SrCaCl4 (No. 88)
functional: r2SCAN+rVV10
average volume per atom: 26.4 Å3/atom

VP2O7 (P21)
functional: HSE06, on the structure from r2SCAN+U
electronic contribution to the relative permittivity at the HSE06 level: 3.34

CdBe4Te5 (No. 119)
functional: r2SCAN, from the elastic constants
polycrystalline longitudinal sound velocity: 4.32 km s⁻¹
shear-wave speed in the polycrystal: 2.49 km s⁻¹
Debye temperature (T_D) derived from the elastic tensor: 280 K

Mo3B2 (No. 127)
functional: linear response in PBEsol
electron-phonon interaction constant λ: 0.62

Sc2O (Fd-3m)
functional: r2SCAN
formation enthalpy: -2.06 eV/atom

ScSbTe (No. 62)
functional: r2SCAN+rVV10
formation enthalpy: -0.98 eV/atom

DyMgAl (P-62m)
functional: time-dependent LDA
position of the main maximum of −Im(1/ε) in TD-DFT: 13.0 eV

LaGeH(131) (No. 63)
functional: r2SCAN
surface energy: 0.92 J m⁻²

LiPtGe (Pnma)
functional: r2SCAN
bandwidth of hyperbolic dispersion: 0.00 eV
C*_ab: 6
perceptual lightness L*: 81
redness (a*): -2
yellowness (b*): 6
lowest of the three principal plasma energies: 3.93 eV

PbTe2(112) (No. 140)
functional: r2SCAN
workfunction: 4.29 eV

Fe7O4(PO4)4 (No. 2)
functional: r2SCAN+U
Λ_50 (r2SCAN+U phonon BTE, 300 K): 14.6 nm
relative weight of four-phonon processes in the scattering of heat-conducting phonons at room temperature (r2SCAN+U Boltzmann transport): 16.0 %

Li5MgIn2 (R-3m), (0001) surface
functional: r2SCAN
workfunction: 3.00 eV

Al2(SeO4)3 (No. 148)
functional: DD-RSH-CAM with spin-orbit coupling
theoretical band gap E_g: 8.64 eV

PrCu2Sn2 (No. 129)
functional: r2SCAN
formation enthalpy: -0.46 eV/atom

MgCd2Se3 (Imm2), temperature: 300
functional: Boltzmann equation in PET-MAD, on a structure that the potential relaxed and DFT didn't
mean phonon thermal conductivity κ_ph at room temperature from the Peierls-Boltzmann equation with a learned interatomic potential: 5.71 W/(m K)
highest principal lattice thermal conductivity at room temperature from the Peierls–Boltzmann equation with a machine-learned force field: 6.22 W/(m K)
smallest eigenvalue of κ_lat (ML potential, phonon BTE, T = 300 K): 5.19 W/(m K)
MLIP-based Boltzmann-transport lattice thermal conductivity anisotropy (highest/lowest direction) at room temperature: 1.20
average isotopically pure lattice thermal conductivity at room temperature (BTE, machine-learning potential): 5.85 W/(m K)
mean ratio of phonon linewidth to phonon frequency at room temperature from the Boltzmann equation with MLIP force constants: 1.50 %

Cd3Nb6O11 (No. 164)
functional: HSE06, on the structure from r2SCAN+rVV10, of the electrons alone, at long wavelengths
HSE06 refractive index: 2.748
birefringence at the HSE06 level: 0.037

In6Se7 (No. 11)
functional: HSEsol
formation enthalpy: -0.59 eV/atom

ZrInSn (No. 63)
functional: r2SCAN
root-mean-square band velocity at E_F: 5.98 10⁵ m/s
plasma frequency for light polarized along a: 4.40 eV
b-axis plasma frequency: 3.89 eV
plasma frequency ω_p along c: 4.66 eV

Y2MgSe4 spinel
functional: G0W0 from r2SCAN (with r2SCAN's spin-orbit coupling added)
theoretical minimum direct band gap (G0W0+SOC): 2.88 eV
theoretical ΔE_g (direct minus fundamental, SOC-corrected G0W0): 0.00 eV

Tl2SnO3 (No. 62)
functional: the Wannier-Mott model (on r2SCAN's masses and permittivity)
remark: by the Wannier-Mott model
theoretical binding energy of the exciton associated with the optical gap: 0.10 eV

Mg2ZrIn4 (No. 139)
functional: r2SCAN
color coordinate difference a* − b*: 1.4

ZrSi2-type LuGe2
functional: r2SCAN
shear elastic modulus: 53 GPa
Young's modulus: 130 GPa

Ag2BiO3 (Pnn2)
functional: r2SCAN
formation enthalpy: -0.64 eV/atom

Ca5MnO6 (No. 12)
functional: r2SCAN
shear elastic modulus: 76 GPa
Young's modulus: 190 GPa

Zr3TlN (No. 221)
functional: r2SCAN
intermediate principal plasma energy normalized to the largest: 1
planar-surface α_s: 45 %
visible light transmittance of a film 10 nm thick: 16 %
localized surface plasmon resonance quality factor −ε_1/ε_2 at 633 nm: 0.00
R at 633 nm: 46 %
polarization contrast in reflectance at 633 nm: 0 points

Fe5Ge (No. 164)
functional: PBEsol
mean current spin polarization ⟨P⟩ (e-ph scattering only): 42 %
highest spin polarisation of the phonon-limited conductivity along any direction: 58 %
magnitude of the mean phonon-limited current spin polarization: 42 %
intrinsic (phonon-limited) resistivity along the easy transport direction at room temperature: 23.84 μΩ-cm

Hf2Sn (No. 62)
functional: r2SCAN, from the optical spectrum
free-carrier plasma frequency ω_p: 2.24 eV

Cu2Sn (P4/nmm)
functional: vdW-DF3-opt2
magnetization M: 0.00 Bohr magnetons per atom

Ca3Cu4Sn4 (Immm)
functional: G0W0 from r2SCAN
excited-electron lifetime at 2 eV from one-shot GW: 9.8 fs
inelastic mean free path (IMFP) of 2 eV electrons from G₀W₀: 4.8 nm
inelastic mean free path (IMFP) of 5 eV electrons from G₀W₀: 0.8 nm
inelastic lifetime τ of 2 eV holes in the G0W0 approximation: 5.9 fs
hot-hole inelastic mean free path λ_h at 2 eV from one-shot GW: 1.6 nm

Cs2Zn3F8 (No. 12)
functional: r2SCAN
theoretical band gap E_g: 4.87 eV

galena (PbS) (No. 225)
functional: HSE06 with spin-orbit coupling
theoretical band gap E_g: 0.30 eV
expt.: band gap = 0.41 eV (powder, diffuse reflectance)

SrAs2O6 (No. 162)
functional: ensemble Monte Carlo (on r2SCAN's valleys corrected by HSE06)
maximum of the electron velocity–field curve: 1.82 10⁷ cm/s
electric field to reach 90% of the maximum electron drift velocity: 540 kV/cm
longitudinal electron mobility (∥ E, Monte Carlo): 100 cm² V⁻¹ s⁻¹
mean electron energy ⟨E⟩ (F = 300 kV/cm): 0.079 eV
transient electron drift velocity averaged over the initial 50 nm at 300 kV/cm: 1.276 10⁷ cm/s
electron v_d (300 kV/cm): 1.30 10⁷ cm/s